DFT results

According to r2SCAN, Sc6GeSe5 [C2/m, no. 12] has an atomic volume of 21 Å^3/atom.
According to r2SCANh, PtTa7Nb7WO40 [Cm, no. 8] has an atomic volume of 18 Å^3/atom.
At the r2SCAN level, Ni3CuZn4 [Pmm2, no. 25] shows an atomic volume of 12 Å^3/atom.
According to r2SCAN, sodium lanthanum titanate (NaLaTi2O6) [Pmc21, no. 26] has an atomic volume of 12 Å^3/atom.
At the r2SCAN+rVV10 level, BiScO4 [P2/c] shows an atomic volume of 12 Å^3/atom.
Experiment gives Ca3Al2Si3O12 (Ia-3d) a volume of 10.40 Å³/atom (298 K, diffraction). At the r2SCAN level, grossular (Ca3Al2Si3O12) shows an atomic volume of 10 Å^3/atom.
According to PBEsol, CuBe3AlO5 [P63mc, no. 186] has an atomic volume of 8 Å^3/atom.
At the r2SCAN+rVV10 level, ordered Mg0.25Hg0.75Te [P-43m, no. 215] shows an atomic volume of 34 Å^3/atom.
According to r2SCAN, NaTiVO4 [Pnma, no. 62] has an atomic volume of 10 Å^3/atom.
According to r2SCAN+rVV10, ordered Mg0.25Cd0.25Zn0.5Se [I-4, no. 82] has an atomic volume of 25 Å^3/atom.
According to r2SCAN, Ga2TaSbO8 [Imm2, no. 44] has an atomic volume of 11 Å^3/atom.
At the r2SCAN level, LaPdGe [P63/mmc, no. 194] shows an atomic volume of 23 Å^3/atom.
At the r2SCAN level, Ni3ZnN [Pm-3m, no. 221] shows an atomic volume of 10 Å^3/atom.
At the r2SCAN level, Pd7Se6 [Pm-3m] shows an atomic volume of 19 Å^3/atom.
According to r2SCAN+rVV10, CaLu2ZrTe6 [C2/m] has an atomic volume of 33 Å^3/atom.
At the r2SCAN level, TiMoC [P4/nmm, no. 129] shows an atomic volume of 12 Å^3/atom.